DFT results

Within SCAN, Hf5CuSn3 (space group P63/mcm) (remark: doubtful: it includes the strain energy of another functional's geometry) is found to have a ΔEf of -0.5 eV atom⁻¹. RhNi2AgAl4 intermetallic (space group P4/mmm) was studied in revTPSS (remark: doubtful: it includes the strain energy of another functional's geometry), where its ΔEf equals -0.5 eV atom⁻¹. Within MACE-MPA-0 (machine-learned potential), Ba3Sc2O6 (barium scandium oxide) (space group I4/mmm) is found to have a ΔEf of -3.2 eV atom⁻¹. rock salt indium nitride was studied in optB88-vdW, where its ΔEf equals 0.1 eV atom⁻¹. In experiments on InN (P63mc), the formation enthalpy is -4.8 kcal/mol (298 K). CuInSn (space group I4mm) was studied in LDA (remark: doubtful: it includes the strain energy of another functional's geometry), where its ΔEf equals 0.1 eV atom⁻¹. Within LDA, ordered Hf0.5Zr0.5O2 (space group I-4m2) (remark: doubtful: it includes the strain energy of another functional's geometry) is found to have a ΔEf of -3.8 eV atom⁻¹. Within PBE+D3(BJ), Sb2SeTe2 (space group Cm) is found to have a ΔEf of -0.1 eV atom⁻¹. NiAs-type chromium antimonide was studied in LDA, where its ΔEf equals 0.2 eV atom⁻¹. In experiments on it, the formation enthalpy is -6 kJ/mol, or -0.031 eV per atom (give or take 0.028, at 298 K, by direct synthesis calorimetry). BaCaHf2O6 (space group Pmm2) was studied in revPBE (remark: doubtful: it includes the strain energy of another functional's geometry), where its ΔEf equals -3.1 eV atom⁻¹. FeNiB2 (iron nickel boride) (space group Pmc2_1) was studied in LDA, where its ΔEf equals -0.5 eV atom⁻¹. sodium disulfide (space group Pm-3m) was studied in WC, where its ΔEf equals -0.6 eV atom⁻¹. Experimentally, Na2S2 (P-62m) has a formation enthalpy of -397 kJ/mol (298 K). Within PBEsol, Mg4TiSiO8 (space group P3m1) is found to have a ΔEf of -2.9 eV atom⁻¹. Sr3GeSe4 (space group Pm-3m) was studied in PET-MAD-S 1.6 (machine-learned potential), where its ΔEf equals -1.8 eV atom⁻¹. Fe6CoPt (space group P4/mmm) was studied in PBE, where its ΔEf equals -0.1 eV atom⁻¹. Within MS2, Al2GaAs3 (aluminum gallium arsenide) (space group Imm2) (remark: doubtful: it includes the strain energy of another functional's geometry) is found to have a ΔEf of -0.5 eV atom⁻¹. Within PET-OMat-S (machine-learned potential), TiCoNiSi3 (titanium cobalt nickel silicide) (space group R3m) is found to have a ΔEf of -0.5 eV atom⁻¹.